compound & space group & case & functional & remark & energy of formation [eV per atom] & observed \\
\hline
Pt3 V1 & P6$_3$/mmc & - & vdW-DF-cx & - & -0.45 & Pt3 V1 (I4/mmm): formation enthalpy -110 kJ/mol (direct synthesis calorimetry at 1473 K) \\
In3 Mg1 Sr2 & Cm & - & r2SCAN & - & -0.52 & - \\
CaCu2Al & P63/mmc & - & HSE06 & doubtful: it includes the strain energy of another functional's geometry & -0.26 & - \\
LuNiAl2 & Cmcm & - & SevenNet-l3i5 (machine-learned potential) & - & -0.67 & - \\
Sc6In2CN & P4/mmm & - & HSE06 & doubtful: it includes the strain energy of another functional's geometry & -1.04 & - \\
Mg3Sn2S2Te3 & R3m & - & r2SCAN & - & -0.79 & - \\
Ba2CdSeO6 & Fm-3m & - & SCAN & - & -1.99 & - \\
Co7 In1 & Fm$\bar{3}$m & - & MACE-MPA-0 (machine-learned potential) & - & 0.19 & - \\
Cd5 Mg1 Se6 & P$\bar{6}$2m & - & PET-OMat-S (machine-learned potential) & - & -0.63 & - \\
Hf1 N2 Nb1 Zr1 & R3m & - & PET-OMat-S (machine-learned potential) & - & -1.37 & - \\
Ca2 O6 S1 Zn1 & R$\bar{3}$ & - & r2SCAN & - & -2.10 & - \\
Ga1 Mn4 Nb4 Ni4 Tl3 & P$\bar{4}$3m & - & TM & not the ground state; doubtful & 0.11 & - \\
Ge1 Pd3 Si1 Ti1 & P$\bar{6}$m2 & - & PBEsol & - & -0.51 & - \\
Al1 B1 Ga1 P3 & Cm & - & PBEsol & - & -0.33 & - \\
As4 N3 O6 Rb1 & P6/mmm & - & vdW-DF-C09 & doubtful: it includes the strain energy of another functional's geometry & -0.95 & - \\
Sr2Au3AlSi4 & P-4m2 & - & r2SCAN & - & -0.50 & - \\
Mg1 Sr1 & Pm$\bar{3}$m & - & MS-B86bl & - & -0.03 & - \\
In2 Pb2 Po2 S3 & P$\bar{3}$m1 & - & PET-MAD-S 1.6 (machine-learned potential) & doubtful: it includes the strain energy of another functional's geometry & -0.48 & - \\
Hf1 La6 Sc2 & C2/m & C2/m order with 33% unlike pairs & r2SCAN-L & doubtful: it includes the strain energy of another functional's geometry & 0.15 & - \\
La2 O7 Si2 & C2/m & - & r2SCAN & - & -3.48 & - \\
As1 Au1 P1 & P2$_1$3 & - & PET-OMAD-S (machine-learned potential) & - & -0.03 & - \\
Sc3 Si2 Zn4 & P$\bar{6}$2m & - & PBEsol & - & -0.61 & - \\
Ni1 Se4 W1 & P2/c & - & PBEsol & - & -0.23 & - \\
NaAg2TlSe2 & P-3m1 & - & PET-OMat-S (machine-learned potential) & - & -0.42 & - \\